First-principles data

## LuPO₄ (lutetium phosphate) in R3̄c, #167, spin polarisation off
r²SCAN results
cell volume per atom: 14.2 Å³ per atom
expt.: LuPO4 (I41/amd): volume 11.44 Å³/atom (298 K, diffraction)

## Zr₂MoRu in Fm3̄m, #225
DFT-LDA results
E_form: -0.28 eV atom⁻¹

## KPtTl in Pnma
r²SCAN results
cell volume per atom: 26.1 Å³ per atom

## InSBr (indium sulfide bromide) in R3m, #160
optB86b-vdW results
E_form: -0.71 eV atom⁻¹

## LiGaCl₄ (lithium tetrachlorogallate) in I4̄, #82
DFT-LDA results
absorption length at 30.4 nm (TDDFT): 208.1 nm
absorption length at 58.4 nm (TDDFT): 13.5 nm
R(30.4 nm) from TDDFT: 0.21 %
R(58.4 nm) from TDDFT: 6.0 %
ratio of the absorption depth at 30.4 nm to that at 58.4 nm: 15.4

## ThIr₂Ge₂ in P4/nmm, #129
GGA-PBEsol results
logarithmic average phonon frequency ω_log: 11.3 meV
λL (clean limit): 74 nm
superconducting coherence length in the clean limit: 99 nm
superconducting gap variation over the Fermi surface: 44 %
λ × mean-squared phonon energy: 138 meV²

## NaHoTi₂O₆ in P2₁/m, #11
r²SCAN results
remark: 4f moments left out
net magnetic moment μ: 0.00 μB per atom

## Li₅PaO₅ in C2/m, #12
DD-r2SCANH with spin-orbit coupling results
calculated bandgap energy: 6.07 eV

## GeAsSe in C2/m, #12
r2SCAN+rVV10 results
theoretical density: 4.44 g/cm^3
energy above the convex hull of competing phases: 58 meV per atom
cohesive energy (E_coh): 3.42 eV atom⁻¹
expt.: GeAsSe (orthorhombic): density 5.03 g/cm³ (calculated from X-ray cell)

## LiAg7 in Fm-3m
r²SCAN results
net magnetic moment μ: 0.00 μB per atom

## ZnAl₂SnAs₄ in I4̄, #82
DD-RSH-CAM with spin-orbit coupling results
calculated bandgap energy: 1.50 eV

## Li₂PbBi in Fm3̄m, #225
r2SCAN+rVV10 results
cell volume per atom: 22.6 Å³ per atom

## ordered K₀.₅Li₀.₅F in I4̄2d, #122
HSE results
calculated bandgap energy: 8.74 eV

## CaTc₂Si₂ in I4/mmm, #139
GGA-PBEsol results
net magnetic moment μ: 0.00 μB per atom

## Y₅PdTe₄ in Cmcm, #63
r²SCAN results
E_form: -1.40 eV atom⁻¹

## TlPb2S2Br in C2/m, gap: own, wavelength: 589, thickness: 500
r2SCAN+rVV10 results
589 nm birefringence: 0.341

## TlZnGaSe4 in I-4
r²SCAN results
effective mass of electrons: 0.15 m_e

## Y₂AsO₄(N₃) in P1̄, #2
r2SCAN+rVV10 results
theoretical density: 4.12 g/cm^3

## LiLaSbAs in P4/nmm, #129
GGA-PBEsol results
line resistivity at 8 nm linewidth and 300 K (square cross-section): 51.2 micro-ohm cm

## MgIr₄ in I4/m, #87, wavelength: 633, thickness: 10
GGA-PBEsol results
mean absorption cross section per unit volume of a small sphere in water at wavelengths from 400 to 700 nm: 7.2 μm² per μm³
mean absorption cross section per unit volume of a small sphere in water at wavelengths from 700 to 1350 nm: 2.2 μm² per μm³
imaginary part of the interband dielectric function averaged over 800–2500 nm: 75.1

## Rb₂(Cl₃)(ClO₄) in I4̄2m, #121
HSE results
remark: without LO-TO splitting
highest phonon wavenumber at q = 0 (without LO–TO splitting): 1138 cm⁻¹

## ThBe₂H₂ in P6/mmm, #191
r²SCAN results
E_form: -0.29 eV atom⁻¹

## 1T-LiTiS2 in P-3m1
r2SCAN+rVV10 results
theoretical density: 3.11 g/cm^3
energy above the convex hull of competing phases: -37 meV per atom
cohesive energy (E_coh): 4.82 eV atom⁻¹

## NaTl₂ScI₆ in Fm3̄m, #225
r²SCAN results
net magnetic moment μ: 0.00 μB per atom

## RbAsF₆ (rubidium hexafluoroarsenate) in R3̄, #148
HSE results
calculated smallest direct band-gap energy Eg,dir: 8.25 eV

## Mg4ScPS4 in Cm
r²SCAN results
effective mass of electrons: 0.30 m_e

## ScHf2ZrN4 in P4/mmm
GGA-PBEsol results
intrinsic resistivity at 300 K: 10.0 micro-ohm cm

## Hg4ZrCl6 in P-31m
r2SCAN+rVV10 results
cell volume per atom: 24.1 Å³ per atom

## LaMg₂NiIn₂ in Cmcm, #63
r²SCAN results
E_form: -0.38 eV atom⁻¹

## Ru₃P₂ in Pn3̄m, #224
r²SCAN results
E_form: -0.34 eV atom⁻¹

## SrCaNi2P2 in P-6m2
r²SCAN results
theoretical density: 4.53 g/cm^3
energy above the convex hull of competing phases: 30 meV per atom
cohesive energy (E_coh): 4.31 eV atom⁻¹
total DOS at the Fermi energy: 0.51 per eV per atom

## KMg₄(BO₃)₃ in P2/c, #13
r²SCAN results
E_form: -2.71 eV atom⁻¹